Crystal & Space group & measured & Theory & Result \\
\hline
CaSnTeO$_{6}$ & P312 & - & DFT-r2SCAN & volume per atom 13.4 Å³ per atom \\
ThMnAl & Imma & - & r2SCAN+rVV10 & current spin polarization 0.00 %; rms Fermi velocity 3.50 10⁵ m/s; lowest plasma frequency ω$_{p}$ along any direction 3.24 eV; ρ × λ 13.9 10⁻¹⁶ Ω m²; product of bulk resistivity and mean free path along the most favourable axis 12.1 10⁻¹⁶ Ω m²; product of bulk resistivity and mean free path along the least favourable axis 16.4 10⁻¹⁶ Ω m² \\
orthorhombic lanthanum titanium trioxide(121) surface & Pnma & - & r2SCAN+rVV10 & surface energy 1.44 J/m2 \\
CdZn$_{2}$S$_{3}$ & Cc & - & DFT-r2SCAN & r2SCAN-BTE phonon thermal conductivity at 300 K, maximised over all directions 11.21 W m⁻¹ K⁻¹ \\
Zr$_{2}$B & R-3m & - & Meep, on r2SCAN & image contrast of the mask's dense lines 93.5 %; mask's best-focus shift between two pitches 9.8 nm \\
Zn$_{2}$Sn$_{3}$O$_{8}$ & P4$_{3}$32 & - & DFT-r2SCAN & theoretical density 6.30 g/cm^3; formation energy with respect to competing phases 43 meV/atom; atomisation energy per atom 4.48 eV per atom \\
wurtzite gallium phosphide & - & GaP (F-43m): volume = 20.24 Å³/atom (diffraction) & DFT-HSE06 & volume per atom 20.4 Å³ per atom \\
CsTl$_{4}$Sb$_{2}$ & Cmmm & - & r2SCAN+rVV10 & bulk elastic modulus 27 GPa \\
MnPt$_{5}$ & P4/mmm & - & DFT-r2SCAN & net spin moment 0.00 μ_B/atom \\
CoNi$_{2}$Sn$_{4}$ & C2/m & - & DFT (LDA) & dimensionless spin-fluctuation-mediated repulsion μₛ 0.20 \\
magnesium tetraphosphide & P2$_{1}$/c & - & HSEsol & ΔE$_{f}$ -0.38 eV per atom \\
calcium monocarbide & C2/m & - & DFT-r2SCAN & line resistivity at 8 nm linewidth and 300 K (square cross-section, r2SCAN with any spin-orbit coupling correction) 28.6 uOhm cm; Drude relaxation time at 300 K (r2SCAN, with any spin-orbit correction) 15.4 fs; phonon-limited resistivity at 77 K from the Ziman formula (r2SCAN, including any spin-orbit correction) 3.52 uOhm cm; bare plasma frequency from the r2SCAN functional, after any correction for spin-orbit effects 3.25 eV; relative increase in electron-phonon resistivity with temperature at 300 K in r²SCAN (spin-orbit correction included, if any) 0.399 % per K; ratio of the largest to the smallest principal resistivity 7.51 \\